Crystal & Symmetry & Theory & Remark & V/N [A^3/atom] & observed \\
\hline
monoclinic Ti$_{4}$Co$_{2}$Al$_{5}$ & P2/m & rVV10 & - & 15 & - \\
orthorhombic NbCo$_{2}$ & Cmcm & GGA-PBEsol & - & 12 & NbCo2 (Fd-3m): volume = 12.95 Å³/atom (diffraction) \\
CaSnSe2 & P4/mmm & WC & - & 26 & - \\
La3RhZn3SnGe & P-6 & r²SCAN & - & 23 & - \\
tetragonal BaPd$_{2}$P$_{4}$ & I4/mmm & GGA-PBEsol & - & 19 & - \\
Ba6ZnHg2In3 & Immm & GGA-PBEsol & - & 35 & - \\
orthorhombic In$_{2}$SeS & Imm2 & r2SCAN+D3(BJ) & - & 28 & - \\
monoclinic Ti$_{5}$Ga & P2/m & GGA-PBEsol & doubtful: it relaxed to a cell whose proportions differ from the given one's by over 8% & 16 & - \\